First-principles data

Formula & Symmetry & Case & measured & Functional & Result \\
\hline
orthorhombic ordered Ta$_{0.25}$Nb$_{0.75}$N & Pmm2, #25 & -3% (001) biaxial strain & - & PBE & DOS within ~0.2 eV of E$_F$ 0.195 states/eV per atom; average in-plane normal stress (+ tensile, − compressive) -21.95 GPa \\
trigonal ordered GaTe$_{0.25}$Se$_{0.25}$S$_{0.5}$ & P3m1, #156 & - & - & HSE06 & theoretical bandgap 0.87 eV \\
hexagonal ZrSiC$_2$ & P6$_3$mc, #186 & - & - & PBEsol & electron band mass 0.21 mₑ \\
tetragonal lead titanate & P4mm, #99 & - & density 7.9 g/cm³ (single crystal), a = 3.903, c = 4.152 Å (tetragonal perovskite) & PBE & ρ$_{calc}$ 7.163 g/cc; average nearest-neighbour interatomic distance 1.993 Å; a-axis lattice constant 3.842 Å; lattice constant c 4.760 Å; average distance from the Pb site to its 12 nearest neighbors 2.930 Å \\
rhombohedral TiMoN & R3m, #160 & - & - & PBEsol & theoretical bandgap 0.00 eV \\
CoMnP & P-62m & started as Amm2 & CoMnP (Pnma): saturation moment per atom 1.01 μB (powder, magnetization) & r2SCAN & magnetic moment per atom 1.07 μ_B/atom \\
orthorhombic ordered Hf$_{0.5}$Zr$_{0.5}$O$_2$ & Cmmm, #65 & - & - & PBEsol & cell volume per atom 12.5 A^3/atom \\
monoclinic WNbAl$_6$ & C2/m, #12 & - & - & revPBE & theoretical bandgap 0.00 eV \\